Computed values

Within DFT-LDA, the neutral v_Cu defect in KCuTe (space group P6_3/mmc, #194) (24 atoms/cell) (remark: doubtful) is found to have a calculated largest spacing between adjacent energy levels near the Fermi level of 0.560 eV.

The neutral Zn_Mg defect (site 3 of 3) in Mg5ZnO6 (space group P4/mmm, #123) (48 atoms/cell) was studied in GGA-PBEsol, where its calculated largest spacing between adjacent energy levels near the Fermi level equals 2.677 eV and its calculated HOMO-LUMO energy gap ΔE_HL equals 2.677 eV.

Al substituting for Cd (site 3 of 3) in Cd3HgZn4S8 (space group Pm) (1 in 6) was studied in HSE, where its calculated largest spacing between adjacent energy levels near the Fermi level equals 2.078 eV and its calculated HOMO-LUMO energy gap ΔE_HL equals 0.000 eV.

Within HSE, the As_S defect (next to 3 Cd) in PbCd3S4 (space group Pm, #6) (1 of 16 replaced) (remark: doubtful) is found to have a calculated largest spacing between adjacent energy levels near the Fermi level of 0.726 eV.

Within HSE, Cd3Zn4O7 (space group Cm) is found to have a calculated largest spacing between adjacent energy levels near the Fermi level of 1.232 eV and a calculated HOMO-LUMO energy gap ΔE_HL of 1.232 eV.

The Fe_Co defect in CoSnF6 (space group R-3, #148) (1 of 4 replaced) was studied in GGA-PBEsol (remark: doubtful), where its calculated largest spacing between adjacent energy levels near the Fermi level equals 0.975 eV.

Mo substituting for As in CoAsO4 (space group Imma) (1 in 4) was studied in GGA-PBEsol (remark: doubtful), where its calculated largest spacing between adjacent energy levels near the Fermi level equals 0.236 eV.

Within TASK, Cu3AsS4 (space group Pmn21) is found to have a calculated largest spacing between adjacent energy levels near the Fermi level of 1.251 eV and a calculated HOMO-LUMO energy gap ΔE_HL of 0.361 eV. Experimentally, Cu3AsS4 (Pmn21) has a band gap of 1.28 eV (powder, diffuse reflectance absorption edge).

Within PBEsol+D3, the neutral v_N defect in InAl2BN4 (space group P-42m, #111) (32 atoms/cell) is found to have a calculated largest spacing between adjacent energy levels near the Fermi level of 2.059 eV and a calculated HOMO-LUMO energy gap ΔE_HL of 0.000 eV.

Within ωB97X, RbHgBiBr6 (space group P312, #149) is found to have a calculated largest spacing between adjacent energy levels near the Fermi level of 8.090 eV and a calculated HOMO-LUMO energy gap ΔE_HL of 8.090 eV.

Within DD-r²SCANH, the Sb_Te defect in Li2PdTeO6 (space group R3, #146) (1 of 4 replaced) is found to have a calculated largest spacing between adjacent energy levels near the Fermi level of 3.050 eV, a calculated HOMO-LUMO energy gap ΔE_HL of 0.752 eV, a M_tot per cell of 1 μB and a largest on-site spin moment of 0.175 μB.

Within HSE, CaMg2Al2N4 (space group Cm) is found to have a calculated largest spacing between adjacent energy levels near the Fermi level of 3.420 eV and a calculated HOMO-LUMO energy gap ΔE_HL of 3.420 eV.

A neutral Zn vacancy (site 1 of 5) in Mg2CdZn5O8 (space group P3m1) (64-atom cell) was studied in DD-r²SCANH (remark: doubtful), where its calculated largest spacing between adjacent energy levels near the Fermi level equals 1.617 eV.

NbOBrI2 (space group C2/m, #12) was studied in HSE, where its calculated largest spacing between adjacent energy levels near the Fermi level equals 1.397 eV and its calculated HOMO-LUMO energy gap ΔE_HL equals 1.397 eV.

Within MGGAC, skippenite (Bi2Se2Te) is found to have a calculated largest spacing between adjacent energy levels near the Fermi level of 1.524 eV and a calculated HOMO-LUMO energy gap ΔE_HL of 1.524 eV. Experiment gives Bi2Se2Te (alloy, R-3m) a band gap of 0.25 eV (ARPES at 10-80 K).

A neutral Zr vacancy in ZrTeSe4 (space group C2/m) (36-atom cell) was studied in HSE12 (remark: doubtful: the cell, or its vacuum, may be too small for this result), where its calculated largest spacing between adjacent energy levels near the Fermi level equals 0.946 eV and its calculated HOMO-LUMO energy gap ΔE_HL equals 0.946 eV.

The Mo_Ta defect in M'-type GdTaO4 (25% Mo doping) was studied in HSE, where its calculated largest spacing between adjacent energy levels near the Fermi level equals 2.167 eV, its calculated HOMO-LUMO energy gap ΔE_HL equals 1.996 eV, its M_tot per cell equals 29 μB and its largest on-site spin moment equals 6.949 μB.

The Fe_Ag defect in AgAlS2 (space group P3m1, #156) (1 of 9 replaced) was studied in DD-r²SCANH, where its calculated largest spacing between adjacent energy levels near the Fermi level equals 1.486 eV, its calculated HOMO-LUMO energy gap ΔE_HL equals 1.486 eV, its M_tot per cell equals 3 μB and its largest on-site spin moment equals 2.808 μB. Experimentally, undoped AgAlS2 (I-42d) has a band gap of 3.13 eV (single crystal, room-temperature gap).

Within HISS, Mo substituting for P in Cu3PSe4 (space group I-42m) (1 in 5) is found to have a calculated largest spacing between adjacent energy levels near the Fermi level of 1.055 eV, a calculated HOMO-LUMO energy gap ΔE_HL of 1.055 eV, a M_tot per cell of 1 μB and a largest on-site spin moment of 0.908 μB. In the lab, undoped Cu3PSe4 (Pmn21) shows a band gap of 1.35 eV (optical band gap).

The B_Ga defect (site 1 of 4) in InGa4AlP6 (space group C2, #5) (1 of 12 replaced) was studied in GGA-PBEsol, where its calculated largest spacing between adjacent energy levels near the Fermi level equals 1.325 eV and its calculated HOMO-LUMO energy gap ΔE_HL equals 1.325 eV.

The As_In defect in CuInTe2 (space group I-42d, #122) (1 of 8 replaced) was studied in HSE (remark: doubtful: the step to a band edge, which was taken from another method's bands, may not hold here), where its calculated largest spacing between adjacent energy levels near the Fermi level equals 1.071 eV and its calculated HOMO-LUMO energy gap ΔE_HL equals 1.071 eV. Measurements on undoped CuInTe2 (I-42d) find a band gap of 0.95 eV.

The Cd_Lu defect in Sr2LuBiO6 (space group C2/m, #12) (1 of 4 replaced) was studied in r²SCAN+rVV10, where its calculated largest spacing between adjacent energy levels near the Fermi level equals 2.029 eV and its calculated HOMO-LUMO energy gap ΔE_HL equals 0.000 eV.

The neutral Hg_Cs defect in Cs2PdHgBr6 (space group I4/mmm, #139) (40 atoms/cell) was studied in GGA-PBEsol, where its calculated largest spacing between adjacent energy levels near the Fermi level equals 0.554 eV and its calculated HOMO-LUMO energy gap ΔE_HL equals 0.177 eV.

Within GGA-PBEsol, the neutral v_Zn defect (site 1 of 3) in Zn3Al2O6 (space group R3m, #160) (44 atoms/cell) (remark: doubtful: the moment doesn't fit the electron count, so bands are partly filled on this k-mesh) is found to have a calculated largest spacing between adjacent energy levels near the Fermi level of 1.836 eV and a calculated HOMO-LUMO energy gap ΔE_HL of 0.000 eV.

Within HSE06+D3(BJ), the Sb_Bi defect in BiSF (space group Pnma, #62) (1 of 8 replaced) is found to have a calculated largest spacing between adjacent energy levels near the Fermi level of 2.533 eV and a calculated HOMO-LUMO energy gap ΔE_HL of 2.533 eV.

Within HSE, the Hf_V defect in InVO4-V (1 of 4 replaced) is found to have a calculated largest spacing between adjacent energy levels near the Fermi level of 1.870 eV, a calculated HOMO-LUMO energy gap ΔE_HL of 1.870 eV, a M_tot per cell of 1 μB and a largest on-site spin moment of 0.480 μB.

Within revPBE0, the Co_Mg defect in MgSiO3 post-perovskite (space group Cmcm, #63) (1 of 6 replaced) is found to have a calculated largest spacing between adjacent energy levels near the Fermi level of 5.852 eV, a calculated HOMO-LUMO energy gap ΔE_HL of 5.852 eV, a M_tot per cell of 3 μB and a largest on-site spin moment of 2.703 μB. Experiment gives undoped MgSiO3 (enstatite, Pbca) a band gap of 8.8 eV (300 K, normal-incidence specular reflectance).

Within GW (G0W0@HSE06), a neutral O vacancy (site 2 of 4) in Ba2YB2O6Cl (space group P21/m) (48-atom cell) is found to have a calculated largest spacing between adjacent energy levels near the Fermi level of 4.476 eV and a calculated HOMO-LUMO energy gap ΔE_HL of 4.476 eV.

Sn3GeSe4 (space group Pm, #6) was studied in r²SCAN+rVV10, where its calculated largest spacing between adjacent energy levels near the Fermi level equals 0.774 eV and its calculated HOMO-LUMO energy gap ΔE_HL equals 0.774 eV.

The neutral v_As defect in CaMn2NAs (space group Cmcm, #63) (30 atoms/cell) was studied in HSE, where its calculated largest spacing between adjacent energy levels near the Fermi level equals 0.360 eV, its calculated HOMO-LUMO energy gap ΔE_HL equals 0.360 eV, its M_tot per cell equals 1 μB and its largest on-site spin moment equals 3.731 μB.

The Sb_S defect (next to 1 As and 3 Bi) in Bi3AsS6 (space group Cmc2_1, #36) (1 of 24 replaced) was studied in GGA-PBEsol (remark: doubtful), where its calculated largest spacing between adjacent energy levels near the Fermi level equals 0.730 eV.

The C_N defect (site 2 of 4) in InGa3Al2N6 (space group Pmm2, #25) (1 of 12 replaced) was studied in PBEsol0 (remark: doubtful: the moment doesn't fit the electron count, so bands are partly filled on this k-mesh), where its calculated largest spacing between adjacent energy levels near the Fermi level equals 1.976 eV, its calculated HOMO-LUMO energy gap ΔE_HL equals 0.000 eV, its M_tot per cell equals 0.778 μB and its largest on-site spin moment equals 0.311 μB.